Pt<sub>2</sub>Cu<sub>3</sub>Au<sub>3</sub> in P2/m
functional: DFT (PBEsol)
average volume per atom: 14.6 Å³ per atom

La<sub>3</sub>YLu<sub>2</sub>O<sub>9</sub> in P3m1
functional: SevenNet-0 (machine-learned potential)
average volume per atom: 14.8 Å³ per atom

Mg<sub>2</sub>Pt<sub>9</sub>Ni in P4/mmm
functional: optB86b-vdW
average volume per atom: 14.9 Å³ per atom

Na<sub>2</sub>Nb<sub>2</sub>Se<sub>3</sub>S in P3m1
functional: DFT (PBEsol)
average volume per atom: 19.3 Å³ per atom

SrGa<sub>2</sub>O<sub>4</sub> (strontium gallate) in Pnma
functional: SevenNet-0 (machine-learned potential)
average volume per atom: 11.4 Å³ per atom
measured: SrGa2O4 (P21/c): volume = 14.42 Å³/atom (diffraction)

IrRh<sub>4</sub> in I4/m
functional: DFT (PBEsol)
average volume per atom: 13.6 Å³ per atom

Nb<sub>5</sub>Ru in P4/mmm, -2% (001) biaxial strain
functional: MACE-MPA-0 (machine-learned potential)
average volume per atom: 17.0 Å³ per atom

alpha-PbO2-type tin dioxide
functional: r2SCAN meta-GGA
average volume per atom: 11.9 Å³ per atom
measured: SnO2 (P42/mnm): volume = 11.91 Å³/atom (diffraction)